First-principles data

Task: estimate the GGA-PBE result for a neutral O interstitial in AlSc4N5 [R-3m] (40-atom cell, from the pure elements).
Answer: formation energy 0.8 eV

Q: What does PBE+D3 give for the orthorhombic InGa<sub>2</sub>Al<sub>2</sub>P<sub>5</sub> (100) surface [No. 44] (7.8 Å thick film)?
A: The ionisation energy is 5.2 eV.

Task: estimate the GGA-PBEsol result for the (001) surface of rutile-type ZrO2 [P42/mnm] (6.5 Å film).
Answer: theoretical smallest valence-to-conduction band gap at the same k-point 4.037 eV
Measurements on bulk ZrO2 (monoclinic, P21/c) find a smallest direct gap of 5.3 eV (electron energy loss spectroscopy).

Task: estimate the DFT-LDA result for the orthorhombic Ti<sub>2</sub>GaAl (110) surface [No. 47] (4.6 Å thick film) (remark: doubtful: it includes the strain energy of another functional's geometry).
Answer: E<sub>surf</sub> 2.0 J/m²

Q: What does GGA-PBEsol give for orthorhombic SnSi<sub>5</sub> [No. 44]?
A: The theoretical smallest valence-to-conduction band gap at the same k-point is 0.482 eV.

Task: estimate the DFT-LDA result for a 2D slab of MoSTe (remark: doubtful).
Answer: electron affinity (EA) 5.0 eV

Task: estimate the MACE-MPA-0 (machine-learned potential) result for CoNi2SiGe5 [Imm2].
Answer: bulk modulus 126 GPa

Task: estimate the PBE+D3(BJ) result for a neutral Sn vacancy in a sheet of SnSe2 (36-atom cell).
Answer: theoretical widest DOS gap near the Fermi level E<sub>F</sub> 0.472 eV and theoretical ε(lowest unoccupied) − ε(highest occupied) 0.000 eV